Task: estimate the r²SCAN result for Zr2S3Se in P3m1.
Answer: hole conductivity effective mass (directional harmonic mean) 0.331 m_0

Task: estimate the GGA-PBEsol result for LaMnRuSi2 in I-4m2 (+3% uniaxial strain along [100]).
Answer: calculated electronic band gap 0.00 eV

Task: estimate the BLYP result for monoclinic ordered W₀.₅Mo₀.₅GeSi in Cm, #8 (-3% (010) biaxial strain, out-of-plane dimension fixed).
Answer: D(E) averaged from about 0.4 eV below to about 0.4 eV above E_F 0.170 states/eV per atom

Q: What does HSE06@PBE give for monoclinic ordered MgS₀.₂₅Se₀.₇₅ in Pm, #6 (uniaxial [001] strain of -3.6%, laterally clamped)?
A: The calculated E_g^dir is 3.811 eV.

Task: estimate the GGA-PBEsol result for Hf3ZrO8 in Amm2 (-1.6% uniaxial strain along [010]).
Answer: longest Zr bond length in the first coordination shell 2.084 Å and avg. transverse strain ε_T 0.568 %

Task: estimate the r²SCAN result for double perovskite LiSr₂ReO₆ in Fm3̄m, #225 (+1% uniaxial strain parallel to [111]).
Answer: average volume per atom 12.2 Å³ per atom

Task: estimate the GGA-PBEsol result for cubic ScN (+1.2% uniaxial strain parallel to [110]) (remark: without LO-TO splitting).
Answer: top zone-centre optical mode 315 1/cm
Experimentally, ScN (Fm-3m) has a highest zone-centre phonon of 340.7 cm⁻¹ (film, spectroscopic ellipsometry).

Task: estimate the GGA-PBEsol result for LaBi2FeO6 in R3 (remark: doubtful).
Answer: c-axis length 14.57 Å